## Tl5Cl3Br2 [No. 12], (0 1 0) surface plane, 8.8 Å thick film
LDA results
EA: 2.81 eV

## Zr4AuIn3 [No. 123], (1 1 0) surface plane, 11.0 Å thick film
vdW-DF3-opt1 results
density of states within about 0.2 eV of the Fermi energy: 0.952 states/eV per atom

## CaNiPN [No. 129], (1 0 0) surface plane, 9.0 Å thick film
PBEsol+DMFT results
calculated VBM–CBM gap: 0.00 eV

## HfTi4C5 [No. 87], neutral C vacancy (VC) (next to 1 Hf and 5 Ti), relative to the pure elements, supercell of 40 atoms
optB88-vdW results
remark: doubtful: it includes the strain energy of another functional's geometry
formation energy E_f: 0.97 eV

## TiP2S6 [R3]
rVV10 results
directionally averaged hole effective mass (harmonic mean): 1.220 mₑ
G_H: 14.65 GPa
Hill Young's modulus E_H: 36.28 GPa
single-crystal elastic constant C11: 70.20 GPa
single-crystal elastic constant C12: 20.83 GPa

## Na3Ca3InP4 [No. 186], neutral P vacancy (VP) (4-fold site), simulation box of 44 atoms
r²SCAN results
mean radial displacement of the defect's first coordination shell (positive outward): -0.108 Å
maximum change in position of a host atom: 0.695 Å

## Fr2TlAlF6 [Fm-3m]
r2SCAN+D3(BJ) results
directionally averaged hole effective mass (harmonic mean): 3.767 mₑ

## Sr2AgGeSi2 [Fmmm], Al substituting for Si, 1 in 8
LDA results
density of states within about 0.4 eV of the Fermi energy: 0.301 states/eV per atom

## RuIrS4 [No. 14]
MACE-MPA-0 (machine-learned potential) results
compression modulus: 210 GPa

## TaAsTe [Immm], (001) surface, 6.4 Å film
HSE06 results
calculated VBM–CBM gap: 0.00 eV

## MnCo4Ge6 [No. 121]
LDA results
density of states within about 0.4 eV of the Fermi energy: 0.436 states/eV per atom
spin polarization near the Fermi level: -17.91 %
largest single-site spin moment (m_max): 4.059 μ_B

## Ir4Co5 [No. 139], (1 1 0) surface plane, 11.0 Å thick film
GGA-PBEsol results
net spin moment: 0.79 μB/atom

## CaPdPtGe2 [No. 119], (1 0 0) surface plane, 8.6 Å thick film
LDA results
E_vac − E_F: 4.25 eV

## CsLiSe [No. 11]
PET-MAD-S 1.6 (machine-learned potential) results
volume per atom: 39.2 Å³/atom

## Sr4SeSI4 [No. 12]
r2SCAN+D3(BJ) results
directionally averaged hole effective mass (harmonic mean): 0.763 mₑ
G_H: 9.95 GPa
Hill Young's modulus E_H: 25.26 GPa
mixing energy relative to Sr2SI2 and Sr2SeI2 in the P-3m1 structure: 2.064 meV atom⁻¹
Poisson's ratio (Hill): 0.269

## Zr2CoS4 [Cm]
HSE12s results
largest single-site spin moment (m_max): 1.764 μ_B

## alpha′-digallium trisulfide [No. 9]
HSE06 results
volume per atom: 22.1 Å³/atom
observed: volume = 21.34 Å³/atom (294 K, diffraction)

## TlHfS2F [No. 11], (0 1 0) surface plane, 3.6 Å thick film
HLE16 results
EA: 5.14 eV

## Hf3NiGe2 [No. 62], (1 0 0) surface plane, 5.3 Å thick film
HSE06 results
remark: doubtful
calculated VBM–CBM gap: 0.28 eV

## Sc2Ir2O7 [No. 227], neutral O vacancy (VO) (next to 4 Sc), relative to the pure elements, supercell of 44 atoms
MACE-MPA-0 (machine-learned potential) results
formation energy E_f: 4.28 eV

## YbIr, film, in (110) orientation,, about 12 Å thick, with silver in place of the outermost iridium
HSE06 results
calculated VBM–CBM gap: 0.00 eV

## BaAu2GaGe [No. 129], (1 0 0) surface plane, 6.9 Å thick film
HSE06 results
density of states within about 0.2 eV of the Fermi energy: 0.513 states/eV per atom

## Cs4CrTe4 [No. 121]
MACE-MPA-0 (machine-learned potential) results
remark: without LO-TO splitting
top zone-centre optical mode: 250 cm-1

## Sn5As4P [I4/mmm], (100) surface, 4.0 Å film
HSE06 results
remark: doubtful
density of states within about 0.2 eV of the Fermi energy: 0.325 states/eV per atom